| Compound | Symmetry | Case | Method | Remark | Highest optical phonon frequency at Γ [cm^-1] | expt. |
|---|---|---|---|---|---|---|
| BiSeO | No. 139 | - | SevenNet-0 (machine-learned potential) | without LO-TO splitting | 367 | - |
| Ta₅TiN₆ | No. 44 | - | PBEsol | without LO-TO splitting | 715 | - |
| Rb₂AgAuTe₂ | No. 187 | - | N12 | without LO-TO splitting | 139 | - |
| HfSi2 | P6222 | - | MACE-MPA-0 (machine-learned potential) | without LO-TO splitting | 295 | - |
| CaIr₂SiPb | No. 107 | lattice parameters set to CaIr₂SiGe values | HSE06 | without LO-TO splitting | 478 | - |
| ordered Hf₀.₅Ti₀.₅Te₂ | No. 10 | - | r2SCAN+D3(BJ) | without LO-TO splitting | 243 | - |
| KRhF₆ | No. 148 | pressure: 10 GPa | r2SCAN | without LO-TO splitting | 667 | - |
| β-tellurium trioxide | - | -1.5% axial strain in the [0001] direction | r2SCAN | without LO-TO splitting | 869 | - |
| β-gallium(II) sulfide | No. 194 | +3% axial strain in the [112̄0] direction | optB88-vdW | without LO-TO splitting | 350 | unstrained GaS (layered hexagonal, P63/mmc): highest zone-centre phonon 359 cm⁻¹ (Raman spectroscopy) |
| Sc2TiGeN | P4/mmm | - | PBEsol | without LO-TO splitting | 622 | - |
| Mg₃Nd | No. 225 | - | SevenNet-0 (machine-learned potential) | without LO-TO splitting | 194 | - |
| InAl3Se4 | P63mc | at 1.5 GPa | CHGNet 0.3.0+D3(BJ) (machine-learned potential) | without LO-TO splitting | 453 | - |
| cubic tantalum carbide | - | - | optB88-vdW | without LO-TO splitting | 541 | - |
| ordered MgSn₀.₅Ge₀.₅Se₃ | No. 146 | - | r2SCAN | without LO-TO splitting | 253 | - |
| delafossite LaCuO₂ | - | +2.4% biaxial strain in (0001), no Poisson relaxation | rev-vdW-DF2 | without LO-TO splitting | 601 | unstrained LaCuO2 (3-layer polytype, R-3m): highest zone-centre phonon 652 cm⁻¹ (powder, Raman) |
| zinc-blende mercury telluride | - | +1.2% (001) biaxial strain | SOGGA | without LO-TO splitting | 112 | HgTe (zinc blende, F-43m): highest zone-centre phonon 116 cm⁻¹ (film, 1.5 K, resonant Raman scattering) |
| SrZrP₂O₈ | No. 12 | - | r2SCAN | without LO-TO splitting | 1205 | - |
| Ba2AuP | Fm-3m | - | r2SCAN | without LO-TO splitting | 140 | - |
| SnHfO₃ | No. 160 | - | LDA | without LO-TO splitting | 616 | - |
| Sr2GaNbO6 | Fm-3m | - | r2SCAN+D3(BJ)-ATM | without LO-TO splitting | 858 | - |
| In₃Al₃As₂Sb₄ | No. 156 | lattice parameters set to In₃Al₃P₂Sb₄ values | PET-MAD-S 1.6 (machine-learned potential) | without LO-TO splitting | 357 | - |
| In₂SbBi | No. 122 | - | PBEsol | without LO-TO splitting | 169 | - |
| ordered CsSr₀.₅Ca₀.₅Br₃ | No. 225 | - | BEEF-vdW | without LO-TO splitting | 182 | - |
| MgGa₂GeN₄ | No. 121 | uniaxial [001] strain of -1.5%, laterally clamped | PBEsol | without LO-TO splitting | 722 | - |
| AcInSe₂ | No. 11 | - | PBEsol | without LO-TO splitting | 182 | - |
| CsYTeSe | No. 160 | - | PBEsol | without LO-TO splitting | 191 | - |
| TaMo5 | Cmmm | -1% biaxial strain in the (001) plane | EAM (force field) | without LO-TO splitting | 273 | - |
| TaP | I41md | +1.6% biaxial strain in the (001) plane, other dimensions held | r2SCAN | without LO-TO splitting | 398 | unstrained TaP (non-centrosymmetric body-centred tetragonal (NbAs type), I41md): highest zone-centre phonon 410.9 cm⁻¹ (single crystal, 300 K, polarized micro-Raman) |
| Sc₂Ru₃Ga | No. 65 | - | HSE12s | without LO-TO splitting | 277 | - |
| SnZn₃SSe₃ | No. 156 | - | PBEsol | without LO-TO splitting | 277 | - |
| Ag2Al2Se3Te | C2 | -2% biaxial strain in the (001) plane | r2SCAN | without LO-TO splitting | 363 | - |
| CaZn2GeSi | I-4m2 | - | SevenNet-0 (machine-learned potential) | without LO-TO splitting | 219 | - |